Calculated properties

* SnGe2Si21 (space group Cmm2): PET-MAD-S 1.6 (machine-learned potential) polycrystalline longitudinal sound velocity 7.054 km/s, polycrystalline transverse sound velocity 3.958 km/s, Debye temperature from elastic constants 467.5 K
* ZnS (space group Cm), Va_Zn^0 (site 3 of 5), supercell of 30 atoms: PBE average outward relaxation of the first-neighbor shell around the defect -0.033 angstrom, greatest distance moved by any host atom 0.075 angstrom
* MnPSe3, isolated sheet: PBE theoretical band gap 0.00 eV
* Cd8TeSe7 (space group P3m1): PBEsol effective mass of electrons 0.06 m_0
* W3NbTa(1 1 0) (space group I4mm), 4.6 Å slab: PBE work function φ 4.53 eV
* In2PAs (space group R3m): HSE06 theoretical direct gap E_g,dir 0.596 eV
* Ga3AsSb2(1 0 0) (space group I-4m2), 8.4 Å slab: LDA mean NN distance 2.522 angstrom, extent of the slab's atomic coordinates along the surface normal 6.928 angstrom, minimum interatomic distance 2.413 angstrom
* HfSiC2(11-20) (space group P3m1), 6.7 Å slab: SevenNet-0 (machine-learned potential) specific surface energy 2.04 J m⁻²
* C, N_C in a sheet, with 3.12% nitrogen: HSEsol (remark: doubtful) cell spin magnetic moment 0.500 μ_B, maximum site-projected spin moment 0.046 μ_B
* Ga3PAsSb (space group P3m1), (11-20) surface, 8.2 Å film: LDA conduction band minimum below the vacuum level 4.03 eV
* CaF2 (space group Fm-3m): PET-MAD-S 1.6 (machine-learned potential) mean atomic volume 13.5 Å^3/atom; vs measured: volume 13.59 Å³/atom (298 K, diffraction)
* R8 Si(10-10), film thickness: 6.1 Å, termination: H: PW91 conduction band minimum below the vacuum level 3.62 eV
* ZnCdMgO3(11-20) (space group P3m1), 10.0 Å slab: PBEsol conduction band minimum below the vacuum level 4.52 eV
* MoSSe (space group P-6m2), Mo_S^0, supercell of 24 atoms: PBE cell spin magnetic moment 2 μ_B, maximum site-projected spin moment 1.947 μ_B
* half-Heusler SnPdZr, Va_Sn^0, supercell of 24 atoms: HSE06 (remark: doubtful: the step to a band edge, which was taken from another method's bands, may not hold here) theoretical E_LUMO − E_HOMO 0.000 eV
* Zn2CuIrLu4(10-10) (space group R-3m), 6.9 Å slab: vdW-DF2 work function φ 2.97 eV